{"formula": "MnWO4 (manganese tungsten oxide)", "sg": "P-1, triclinic", "case": "same cell size and shape as CuWO4", "measured": "unstrained MnWO4 (wolframite, monoclinic P2/c): ordered moment = 4.5 μB (for Mn, 9 K, neutron diffraction)", "xc": "PBEsol", "remark": "doubtful: two programs disagree under PBEsol", "largest local spin magnetic moment μ_spin [μ_B]": 3.977}
{"formula": "Fr2AgBiCl6", "sg": "Fm-3m, cubic", "xc": "r2SCAN+D3(BJ)-ATM", "mean atomic volume [A^3/atom]": 32}
{"formula": "HfVGe4", "sg": "C2/m", "xc": "r²SCAN", "theoretical density [g/cc]": 8.845, "avg. NN distance rNN [Å]": 2.694, "unit-cell parameter a [Å]": 9.093, "lattice parameter b [Å]": 3.355, "c-axis length [Å]": 6.873, "β (conventional cell) [deg]": 111.4}
{"formula": "Ti3S2O4", "sg": "C2/m", "xc": "rVV10", "remark": "doubtful: the cell and its end members may not have kept one structure", "mixing enthalpy with respect to P-3m1 TiS2 and P-3m1 TiO2 [meV/atom]": 11.04}
{"formula": "NaTlCdSe2", "sg": "C2/m", "xc": "r²SCAN", "shear sound speed (polycrystalline) [km s⁻¹]": 1.400, "Debye temperature (elastic) [K]": 152.0}
{"formula": "MgAl2Se4", "sg": "Fd-3m, cubic", "xc": "optB86b-vdW", "mean atomic volume [A^3/atom]": 22}
{"formula": "SrCuPtGe2", "sg": "I-4m2, tetragonal", "xc": "r2SCAN+SOC", "DOS within ~0.2 eV of EF [states/eV per atom]": 0.454}
{"formula": "Zr3ScFe2Pd2", "sg": "I4mm, tetragonal", "xc": "PBEsol+DMFT", "maximum PM-phase persistent d-shell moment [μ_B]": 0.694, "largest instantaneous d-electron local moment [μ_B]": 1.833, "ratio of the quasiparticle effective mass to the band mass": 1.630}
{"formula": "YAlF6", "sg": "Fm-3m, cubic", "case": "under biaxial strain of +3% in the (001) plane", "xc": "PET-OMat-S (machine-learned potential)", "mean atomic volume [A^3/atom]": 17}
{"formula": "Y3OsZn2", "sg": "P4/mmm, tetragonal", "xc": "LDA", "remark": "doubtful: it includes the strain energy of another functional's geometry", "formation enthalpy [eV/atom]": -0.3}
{"formula": "3R-TaS2", "sg": "R3m", "case": "+2% biaxial strain in the (0001) plane", "measured": "unstrained TaS2 (3R, R3m): a = 3.32, c = 17.9 Å; unstrained TaS2 (trigonal): density = 7.1 g/cm³ (powder, pyknometric)", "xc": "r2SCAN+D3(BJ)", "unit-cell parameter a [Å]": 3.386, "c-axis length [Å]": 18.22, "theoretical density [g/cc]": 6.750, "avg. NN distance rNN [Å]": 2.483, "d_min(S–first shell) [Å]": 2.482, "maximum first-shell bond length around sulfur [Å]": 2.485}
{"formula": "Y3LuO8", "sg": "Cm, monoclinic", "xc": "HSE06", "remark": "doubtful: it includes the strain energy of another functional's geometry", "mixing enthalpy with respect to C2/m YO2 and C2/m LuO2 [meV/atom]": 0.558}
{"formula": "ScZrRuAu", "sg": "P4mm, tetragonal", "case": "same cell size and shape as ScZrRuRh", "xc": "HSE06", "calculated band gap [eV]": 0.0}
{"formula": "RbBrF2", "sg": "P6_3/mmc, hexagonal", "xc": "HSE06", "calculated band gap [eV]": 4.6}
{"formula": "cinnabar-type mercury monoxide", "case": "uniaxial [0001] strain of +2.4%", "xc": "HSE06+D3", "remark": "doubtful: two programs disagree under rVV10", "avg. NN distance rNN [Å]": 2.029, "d_min(O–first shell) [Å]": 2.029, "maximum first-shell bond length around oxygen [Å]": 2.029}
{"formula": "chalcopyrite AuInTe2", "xc": "r²SCAN", "mean atomic volume [A^3/atom]": 33}
{"formula": "NbSi2 (niobium disilicide)", "sg": "Cmcm, orthorhombic", "measured": "NbSi2 (P6222): volume = 14.60 Å³/atom (diffraction)", "xc": "LDA", "mean atomic volume [A^3/atom]": 15}
{"formula": "AuCuZn", "sg": "P3m1, trigonal", "xc": "PBEsol", "DOS within ~0.2 eV of EF [states/eV per atom]": 0.285, "mean Fermi velocity ⟨vF⟩ [10⁵ m/s]": 10.85, "G_Hill [GPa]": 40.00, "isotropic Young's modulus in the Voigt–Reuss–Hill (VRH) scheme [GPa]": 110.2, "elastic constant C11 [GPa]": 227.6, "elastic constant C12 [GPa]": 120.1}
{"formula": "MnPtNi4", "sg": "Cmmm", "case": "+0.75% uniaxial strain along [100]", "xc": "SevenNet-l3i5 (machine-learned potential)", "remark": "without LO-TO splitting", "highest-frequency Γ mode without LO–TO splitting [1/cm]": 242}
{"formula": "Ti4MoWAl6", "sg": "C2/m", "case": "+0.8% uniaxial strain along [010]", "xc": "PET-OMat-S (machine-learned potential)", "E(ε) − E(0) [meV/atom]": 0.416, "tension-positive uniaxial stress [GPa]": 1.082}
{"formula": "CaMg3H4N4", "sg": "P2, monoclinic", "xc": "AM05", "G_Hill [GPa]": 28.14, "isotropic Young's modulus in the Voigt–Reuss–Hill (VRH) scheme [GPa]": 74.58, "ω_max(Γ) of the simulation cell [1/cm]": 3155, "Poisson's ratio (Voigt–Reuss–Hill average)": 0.325, "aggregate compressional wave velocity VP [km s⁻¹]": 6.899, "shear sound speed (polycrystalline) [km s⁻¹]": 3.513}
{"formula": "KMnSe2", "sg": "I-4m2", "xc": "r²SCAN", "mean atomic volume [A^3/atom]": 27}
{"formula": "BaGaBi", "sg": "P3m1", "xc": "PBEsol", "remark": "doubtful", "low-frequency dielectric constant": 38}
{"formula": "CdInAlTe4", "sg": "I-4", "case": "on the lattice of ZnInAlTe4", "xc": "HISS+SOC", "calculated band gap [eV]": 1.9}
{"formula": "SrIr2B2N", "sg": "I4/mmm", "case": "at 5 GPa", "xc": "PET-OMat-S (machine-learned potential)", "mean atomic volume [A^3/atom]": 13}
{"formula": "KNaLiVSe4", "sg": "I-4, tetragonal", "xc": "HSE06", "calculated lowest direct band-gap energy E_dir [eV]": 1.905}
{"formula": "LiZrIrNi", "sg": "F-43m", "xc": "HSE06", "lowest zone-center optical phonon frequency (negative if imaginary) [1/cm]": 148.5}
{"formula": "InGa2AlSb4", "sg": "R3m", "xc": "M08-HX", "calculated band gap [eV]": 2.9}
{"formula": "MgCd4Te5", "sg": "I-4m2, tetragonal", "case": "under biaxial strain of -2% in the (001) plane", "xc": "r²SCAN", "E(ε) − E(0) [meV/atom]": 3.570, "average in-plane stress (σxx + σyy)/2 (tensile > 0) [GPa]": -0.835}
{"formula": "Sc8In2AlGa", "sg": "Imm2, orthorhombic", "xc": "HSE06", "aggregate compressional wave velocity VP [km s⁻¹]": 5.534, "shear sound speed (polycrystalline) [km s⁻¹]": 3.187, "Debye temperature (elastic) [K]": 375.7}
{"formula": "gamma-TiCu", "case": "(110) in-plane biaxial strain of +3%, no out-of-plane cell relaxation", "xc": "r2SCAN-L", "DOS within ~0.2 eV of EF [states/eV per atom]": 0.653, "mean Fermi velocity ⟨vF⟩ [10⁵ m/s]": 3.575, "E(ε) − E(0) [meV/atom]": 23.36, "average in-plane stress (σxx + σyy)/2 (tensile > 0) [GPa]": 8.480}
{"formula": "YAgSSe", "sg": "Cmm2, orthorhombic", "case": "uniaxial [010] strain of +1.5%", "xc": "r²SCAN", "mean atomic volume [A^3/atom]": 23}